Calculated properties

Task: estimate the DFT (PBEsol) result for In₂BSb₃ (I4̄m2, No. 119) (remark: without LO-TO splitting).
Answer: top optical phonon 452 cm-1

In the lab, SiSe2 (Ibam) shows a highest zone-centre phonon of 515 cm⁻¹ (bulk chain structure of edge-sharing tetrahedra, Raman).
Task: estimate the r2SCAN+D3(BJ) result for SiSe₂ (Ibam, No. 72) (remark: doubtful: it relaxed to a cell whose proportions differ from the given one's by over 8%; without LO-TO splitting).
Answer: top optical phonon 508 cm-1

Task: estimate the DFT (r2SCAN) result for Mg3BN3 (P63/mmc) (-0.75% biaxial strain in the (0001) plane) (remark: without LO-TO splitting).
Answer: top optical phonon 1855 cm-1

Q: What does hybrid DFT (HSE06) give for MnFe2Si (Fm-3m) (-0.8% biaxial strain in the (110) plane) (remark: doubtful; without LO-TO splitting)?
A: The top optical phonon is 312 cm-1.

Task: estimate the PET-OMat-S (machine-learned potential) result for Ca6HfS8 (Fm-3m) (remark: without LO-TO splitting).
Answer: top optical phonon 302 cm-1

Experiment gives unstrained MoP (P-6m2) a highest zone-centre phonon of 409 cm⁻¹ (single crystal, Raman at room temperature).
Q: What does DFT (PBEsol) give for MoP (P6̄m2, No. 187) (+1.5% shear deformation between [112̄0] and [11̄00]) (remark: without LO-TO splitting)?
A: The top optical phonon is 412 cm-1.

Q: What does hybrid DFT (HSE06) give for ZrMoN (P4/nmm, No. 129) (remark: without LO-TO splitting)?
A: The top optical phonon is 573 cm-1.

Q: What does DFT (PBEsol) give for Ti₂Ni₃ (C2/m, No. 12) (same cell size and shape as Ti₂Pt₃) (remark: without LO-TO splitting)?
A: The top optical phonon is 204 cm-1.

Task: estimate the r2SCAN+rVV10 result for Ge₃Te₄ (R3̄m, No. 166) (remark: without LO-TO splitting).
Answer: top optical phonon 203 cm-1

Task: estimate the DFT (PBEsol) result for Li₂InGaSe₄ (I4̄, No. 82) (pressurized to 8 GPa) (remark: without LO-TO splitting).
Answer: top optical phonon 509 cm-1

Task: estimate the PET-OMat-S (machine-learned potential) result for TaPt₈ (I4/mmm, No. 139) (uniaxial strain ε = +1.6% along [100]) (remark: without LO-TO splitting).
Answer: top optical phonon 170 cm-1

Task: estimate the DFT (PBEsol) result for TiZnGa (P6̄m2, No. 187) (remark: without LO-TO splitting).
Answer: top optical phonon 265 cm-1

Q: What does DFT (r2SCAN) give for chalcopyrite CdGeP₂ (I4̄2d, No. 122) (-3% equibiaxial strain in (110)) (remark: without LO-TO splitting)?
A: The top optical phonon is 405 cm-1.

Task: estimate the DFT (r2SCAN) result for Fe₄BiAs (Imma, No. 74) (remark: without LO-TO splitting).
Answer: top optical phonon 294 cm-1

Task: estimate the DFT (PBEsol) result for MoN (P6₃/mmc, No. 194) (+2.4% biaxial (101̄0) strain at constant perpendicular cell length) (remark: without LO-TO splitting).
Answer: top optical phonon 546 cm-1

Q: What does PET-OMat-S (machine-learned potential) give for Hf₂Si₃C₄Ge (R3m, No. 160) (pressurized to 6 GPa) (remark: without LO-TO splitting)?
A: The top optical phonon is 817 cm-1.

Task: estimate the MACE-MPA-0 (machine-learned potential) result for Heusler TiFe₂Sn (Fm3̄m, No. 225) (remark: without LO-TO splitting).
Answer: top optical phonon 244 cm-1

Task: estimate the GFN1-xTB (tight binding) result for InAlP₂ (I4̄2d, No. 122) (+3% equibiaxial strain in (001)) (remark: without LO-TO splitting).
Answer: top optical phonon 382 cm-1

Task: estimate the PET-OMAD-S (machine-learned potential) result for MgTlAs (P4/nmm, No. 129) (remark: without LO-TO splitting).
Answer: top optical phonon 265 cm-1

Task: estimate the hybrid DFT (HSE06) result for AuSn₂ (Pnnm, No. 58) (+4.5% equibiaxial strain in (010)) (remark: without LO-TO splitting).
Answer: top optical phonon 153 cm-1

Task: estimate the hybrid DFT (HSE06) result for B5PAsSb3 (R3m) (-0.75% biaxial strain in the (10-10) plane) (remark: without LO-TO splitting).
Answer: top optical phonon 786 cm-1

Task: estimate the PET-OMat-S (machine-learned potential) result for IrNiSi₂ (Pmn2₁, No. 31) (remark: without LO-TO splitting).
Answer: top optical phonon 456 cm-1

Q: What does PET-MAD-S 1.6+D3(BJ) (machine-learned potential) give for HfSn2O6 (P-31m) (+2.4% uniaxial strain along [0001]) (remark: without LO-TO splitting)?
A: The top optical phonon is 730 cm-1.

Task: estimate the optB88-vdW result for LaAgAs (P6₃/mmc, No. 194) (remark: without LO-TO splitting).
Answer: top optical phonon 192 cm-1